According to PBEsol, ScZr2Bi [Cmcm] has a V/N of 23 Å3/atom. According to HISS, Zr2AuC(1 0 0) surface [Cmcm] (4.9 Å thick) has a workfunction of 3.5 eV. At the HSE06 level, MgNiO3(0001) surface [R-3] (13.5 Å thick) shows a ⟨dNN⟩ of 1.863 Å, an extent of the slab's atomic coordinates along the surface normal of 11.22 Å and a minimum atomic pair distance r_min of 1.816 Å. According to r2SCAN, substitutional B on the C site (next to 3 Hf and 3 Ta) in V2HfTa2C5 [R3m] (sublattice concentration 1/20) has a lattice parameter a of 3.116 Å, a c lattice constant of 37.69 Å, a ⟨dNN⟩ (dopant site, 6-fold coordination) of 2.267 Å and a relative change in volume per atom of 0.507 %. According to PBEsol, FeCo2Ni2 [I4mm] has a density of electronic states g(E) within roughly 0.4 eV on either side of the Fermi level of 1.143 states/eV per atom, a spin polarization near the Fermi level of -40.66 % and a maximum site-projected spin moment of 2.515 μB. According to r²SCAN+SOC, neutral In on the Ti site (next to 2 Hf, 4 In and 6 Ti) in Hf2Ti4In3 [C2/m] (27-atom supercell) has a density of electronic states g(E) within roughly 0.4 eV on either side of the Fermi level of 0.781 states/eV per atom. At the PBEsol level, a neutral Ga vacancy defect (site 4 of 4) in Ga2BP3 [P3m1] (vs. pure elements, 48 atoms/cell) (remark: doubtful) shows a defect formation enthalpy ΔHf of 3.1 eV. At the LDA level, Mn2Fe3Al4 [P-3m1] shows a total magnetic moment per atom of 0.6 μB per atom. According to PBEsol, Ti2Sn [P6_3/mmc] has a V/N of 18 Å3/atom. In the lab, it shows a volume of 17.81 Å³/atom (diffraction). According to r2SCAN, α-quartz germania(10-11) surface [P3_121] (6.9 Å thick) has a surface energy of 1.4 J m⁻². According to r²SCAN+D3(BJ)-ATM, a neutral Zr vacancy defect in HfZrSe3Te [P-3m1] (vs. pure elements, 36 atoms/cell) (remark: doubtful) has a defect formation enthalpy ΔHf of 5.3 eV. At the HSE06 level, the (010) surface of LuSeO3Cl [Pnma] (10.2 Å film) shows an ionization potential (IP) of 8.3 eV. According to PET-MAD-S 1.6+D3(BJ) (machine-learned potential), CaSnSe2 [P4/mmm] has an elastic stiffness c44 of 19.81 GPa, a ν_VRH of 0.266, a vL (polycrystal) of 4.370 km s⁻¹, a transverse acoustic velocity vT in polycrystalline form of 2.466 km s⁻¹ and a Debye temperature derived from elastic moduli of 274.5 K. According to optB88-vdW, TiNb2SiGe5 [C2] has a density of electronic states g(E) within roughly 0.4 eV on either side of the Fermi level of 0.325 states/eV per atom. At the optB86b-vdW level, ReNi4 [I4/m] shows a density of electronic states g(E) within roughly 0.4 eV on either side of the Fermi level of 0.884 states/eV per atom. At the TM level, substitutional Ga on the Pd site in Pd2B [Pnnm] (sublattice concentration 1/16) (remark: doubtful: it includes the strain energy of another functional's geometry) shows a substitution energy of 1.3 eV.